Zn3InAlN4 [P21/c]
functional: DFT-r2SCAN
mean atomic volume: 11.6 Å^3/atom

Al2W2O9 [P-1], no spin
functional: r2SCAN+rVV10
mean atomic volume: 11.6 Å^3/atom

hexagonal C1 Mn3 [P6₃22, no. 182]
functional: DFT-r2SCAN
mean atomic volume: 11.7 Å^3/atom

orthorhombic C2 Ni1 W2 [Pmm2, no. 25]
functional: DFT-r2SCAN
mean atomic volume: 10.5 Å^3/atom

tetragonal Fe1 P1 Si1 [P4/nmm, no. 129]
functional: DFT-r2SCAN
mean atomic volume: 12.5 Å^3/atom

orthorhombic B1 Ni1 W1 [Pnma, no. 62]
functional: DFT-r2SCAN
mean atomic volume: 10.2 Å^3/atom

monoclinic Mn1 P2 S1 Zr1 [P2₁/m, no. 11]
functional: r2SCAN+rVV10
mean atomic volume: 16.1 Å^3/atom

orthorhombic Ni1 S4 W1 [Ibam, no. 72]
functional: r2SCAN+rVV10
mean atomic volume: 24.5 Å^3/atom

triclinic Be2 Nb2 O7 [P-1, no. 2]
functional: DFT-PBEsol
mean atomic volume: 10.4 Å^3/atom

orthorhombic Cu2 Ni1 Zr1 [Cmcm, no. 63]
functional: DFT-r2SCAN
mean atomic volume: 14.0 Å^3/atom

tetragonal Hf1 Nb1 Si2 [I4/mmm, no. 139]
functional: DFT-r2SCAN
mean atomic volume: 17.0 Å^3/atom

rhombohedral Fe8 Sn1 [R-3, no. 148]
functional: DFT-r2SCAN
mean atomic volume: 12.6 Å^3/atom

tetragonal Al2 Sn1 Te1 [I-42d, no. 122]
functional: r2SCAN+rVV10
mean atomic volume: 30.0 Å^3/atom

orthorhombic Ag1 Bi3 Ca1 Rh1 Ti1 [Pmm2, no. 25]
functional: DFT-r2SCAN
mean atomic volume: 25.0 Å^3/atom

monoclinic O5 Sn3 [C2/c, no. 15]
functional: r2SCAN+rVV10
mean atomic volume: 14.1 Å^3/atom

cubic C1 Cr2 Mn3 Si1 [Fd-3m, no. 227]
functional: DFT-r2SCAN
mean atomic volume: 11.9 Å^3/atom

monoclinic O5 Pm1 Sc1 Si1 [C2/c, no. 15]
functional: DFT-r2SCAN
mean atomic volume: 12.9 Å^3/atom

cubic Cl6 Ge1 In1 Rb1 [F-43m, no. 216]
functional: DFT-r2SCAN
mean atomic volume: 26.9 Å^3/atom

tetragonal Mn2 Mo1 O6 [P4₂/mnm, no. 136]
functional: r2SCAN+U
mean atomic volume: 10.3 Å^3/atom

monoclinic Mg1 Na1 Nb1 Te5 Ti1 Tl1 [Pm, no. 6]
functional: DFT-r2SCAN
mean atomic volume: 27.6 Å^3/atom

monoclinic Al1 B3 Ga2 [P2₁/m, no. 11]
functional: DFT-r2SCAN
mean atomic volume: 12.0 Å^3/atom

tetragonal Mo1 Ni1 O4 [I4₁md, no. 109]
functional: r2SCAN+U
mean atomic volume: 10.8 Å^3/atom

triclinic Bi2 P3 Sb3 [P-1, no. 2]
functional: r2SCAN+rVV10
mean atomic volume: 27.9 Å^3/atom

cubic As1 Cr1 [Fm-3m, no. 225]
functional: r2SCAN+rVV10
mean atomic volume: 16.8 Å^3/atom
measured: As1 Cr1 (Pnma): volume 15.57 Å³/atom (diffraction)

monoclinic As4 F7 Zr4 [C2/m, no. 12], ISPIN = 1
functional: r2SCAN+rVV10
mean atomic volume: 15.7 Å^3/atom

rhombohedral Ag3 As1 Sn6 [R3m, no. 160]
functional: DFT-r2SCAN
mean atomic volume: 28.3 Å^3/atom

monoclinic B1 Ge1 O3 [C2, no. 5]
functional: DFT-r2SCAN
mean atomic volume: 15.6 Å^3/atom

monoclinic F1 Ta5 [C2/m, no. 12], ISPIN = 1
functional: DFT-r2SCAN
mean atomic volume: 16.8 Å^3/atom

trigonal S1 Sb4 Tl2 [P-3m1, no. 164]
functional: r2SCAN+rVV10
mean atomic volume: 31.7 Å^3/atom

tetragonal Ba4 O12 Ta1 Ti3 [P4/mmm, no. 123]
functional: DFT-r2SCAN
mean atomic volume: 13.1 Å^3/atom

Co4AgZn5 [C2221]
functional: DFT-PBEsol
mean atomic volume: 12.5 Å^3/atom

LiCaP [P-62m]
functional: DFT-r2SCAN
mean atomic volume: 19.4 Å^3/atom